DFT results

Compound  Symmetry  System  Theory  Remark  Result  experiment
D022 TaGa₃  -  -  DFT (PBE)  -  volume per atom 16.1 Å^3/atom  volume = 16.05 Å³/atom (diffraction)
ZnGeN2  Pmc21  -  DFT (PBEsol)  -  ΔE relative to the Pna21 configuration 22.32 meV atom⁻¹  -
WMo₃Se₈  P-6m2  -  HSE06 hybrid DFT  -  calculated lowest direct bandgap 1.745 eV  -
δ′-Ti2N  I41/amd  -  DFT (PBE)  -  a-axis length 4.148 angstrom; lattice parameter c 8.874 angstrom; D_calc 4.773 g cm⁻³; nearest-neighbor distance averaged over all atoms 2.052 angstrom; minimum first-shell distance around N 2.052 angstrom; first-shell N bond distance (max.) 2.081 angstrom  a = 4.198, c = 8.591 Å (delta', ThSi2 type, 298 K, composition about 38 at.% N); Ti2N (P42/mnm): density = 4.91 g/cm³ (X-ray density)
Li₂RhGaO₄  P-3m1  -  optB86b-vdW  -  volume per atom 11.4 Å^3/atom  -
AgAsS2  R-3  -2% biaxial strain in the (0001) plane  PET-MAD-S 1.6 (machine-learned potential)  -  volume per atom 22.3 Å^3/atom  unstrained AgAsS2 (R-3): volume = 21.44 Å³/atom (diffraction)
InGaSe₂  P-6m2  -  vdW-DF-cx  -  lowest zone-center optical phonon frequency (negative if imaginary) -25.79 cm-1  -
AgAu₄Pd  P-6m2  under 12 GPa pressure  EAM (force field)  -  volume per atom 15.7 Å^3/atom  -
GeSiN₂O  Cc  -  HSE06+D3(BJ)-ATM  -  calculated band gap 5.45 eV  -
Pd2B  I4/mcm  -  PET-OMat-S (machine-learned potential)  -  volume per atom 12.0 Å^3/atom  Pd2B (Pnnm): volume = 12.47 Å³/atom (diffraction)
HfVS4  -  sheet, -1.6% uniaxial strain in its plane, at right angles to a shortest lattice vector  HSE06 hybrid DFT  doubtful: this k-mesh is coarse for a metal  work function φ 6.07 eV  -
Sr₂AlNbO₆  P4/mmm  -  HSE06 hybrid DFT  -  calculated band gap 1.76 eV  -
NiSi  P6₃/mmc  -  MACE-MPA-0 (machine-learned potential)  -  formation energy per atom -0.40 eV per atom  NiSi (Pnma): formation enthalpy = -89.6 kJ/mol, or -0.464 eV/atom (298 K)
Zn6S5Te  P3m1  -  MACE-MPA-0 (machine-learned potential)  -  K0 61 GPa  -
CoCuAl₂  P4/mmm  -  r2SCAN meta-GGA  -  net spin moment 0.16 μ_B/atom  -
CoNi₂Cu  P-6m2  -  DFT (PBE)  -  formation energy per atom 0.02 eV per atom  -
TiSiC₂  P3m1  biaxially strained by +2.4% in the (0001) plane, cell otherwise fixed  RPBE  -  hole eff. mass (directional harmonic avg.) 0.457 m0; strain energy Es 16.27 meV atom⁻¹; ⟨σ∥⟩ (tension positive) 9.283 GPa  -
InGa2AlSb4  R3m  +3% uniaxial strain along [0001]  SevenNet-0 (machine-learned potential)  -  volume per atom 32.0 Å^3/atom  -
HfCoIr₂Si₄  Pm  -1.5% isotropic strain within the (001) plane  DFT (PBE)  -  density of states within about 0.2 eV of the Fermi energy 0.368 states/eV per atom  -
CGe₂Si₂  R3m  under 1 GPa pressure  MACE-MPA-0 (machine-learned potential)  -  volume per atom 16.8 Å^3/atom  -
SnPbSi2Ge4  Fmm2  -3% biaxial strain in the (001) plane  rSCAN  -  density of states within about 0.2 eV of the Fermi energy 0.028 states/eV per atom  -
ζ′-Au₅Sn  -  -3% axial strain in the [1-100] direction  SCAN  -  density of states within about 0.2 eV of the Fermi energy 0.266 states/eV per atom  -
FeCd₁₃  C2/m  +1.5% axial strain in the [010] direction  PET-OMat-S (machine-learned potential)  -  strain energy Es 0.308 meV atom⁻¹; σ (uniaxial, tension positive) 0.313 GPa  -
Au₂O₂Se  I4/mmm  -  DFT (PBEsol)  -  formation energy per atom 0.48 eV per atom  -